DFT-r2SCAN gives the (001) surface plane of pyrite-type rhodium ditelluride (9.6 Å film) a surface energy per unit area of 0.5 J m-2.
Experimentally, GaAlO3 (alloy, R-3c) has a band gap of 6.45 eV (film, XPS energy-loss onset). PBE0@PBE predicts that the (0001) surface of GaAlO3 [R-3] (8.9 Å film) has a theoretical band gap of 6.0 eV.
DFT-PBE predicts that AlIn2GaO6 (aluminum indium gallium oxide) [R3] has a direction-averaged hole mass m_h (harmonic mean) of 1.759 m0 and a mixing enthalpy with respect to R3 In3GaO6 and R3 Al3GaO6 of 27.62 meV per atom.
DFT (LDA) predicts that the (101) surface plane of MoN (molybdenum mononitride) [I4/mmm] (11.0 Å film) (remark: doubtful: it includes the strain energy of another functional's geometry) has a surface energy per unit area of 2.3 J m-2.
DFT-PBE predicts that the (001) surface plane of B1 cadmium selenide (11.5 Å film) (remark: doubtful) has a density of states N(E) averaged over approximately E_F ± 0.2 eV of 0.157 states/eV per atom.
When CdTe (F-43m) is measured, the volume is 34.01 Å³/atom (diffraction). Stillinger-Weber (force field) predicts that wurtzite cadmium telluride has a volume of 34 Å³/atom.
rVV10 predicts that a sheet of MoSeTe [R3m] (4 layers) has a theoretical band gap of 0.0 eV.
SevenNet-l3i5 (machine-learned potential) predicts that the Ag_Tl defect in TlBi2 intermetallic [P6/mmm] (1 in 12) has a substitutional energy of 0.6 eV.
PBEsol+D3 predicts that In2Al2PAs3 [Cm] has a theoretical minimum direct band gap of 1.006 eV.
DFT-PBEsol predicts that the Sn_Al defect (site 2 of 2) in InGaAl2O6 (indium gallium aluminum oxide) [R3] (1 in 8) has a lattice parameter a of 5.083 Å, a lattice parameter c of 13.53 Å, a ⟨d_NN⟩ (dopant site, 6-fold coordination) of 2.088 Å and a change in average atomic volume of 3.908 %.
When SiO2 (phase not stated) is measured, the mean surface energy is 0.287 J/m². DFT-PBEsol predicts that the (100) surface plane of stishovite (silica) (4.2 Å film) has a surface energy per unit area of 1.3 J m-2.
DFT-PBEsol predicts that HfZrTiSiO8 [I-4m2] has a direction-averaged hole mass m_h (harmonic mean) of 4.885 m0.
DFT-PBEsol gives the Sb_Ge defect in Pt3GeSi [Cmcm] (1 in 6) a substitutional energy of 1.0 eV.
DFT-PBE predicts that CsSrF3 [Pm-3m] has a compression modulus of 39 GPa.
rev-vdW-DF2 gives NbSeTe [P6_3mc] a lattice parameter a of 3.557 Å, a lattice parameter c of 13.42 Å, a density of 6.761 g/cm^3, an average nearest-neighbor distance of 2.673 Å and an average layer spacing d_avg of 6.711 Å.
PBE+D3(BJ) predicts that CdZnBr4 (cadmium zinc bromide) [C2/m] has a compression modulus of 21 GPa.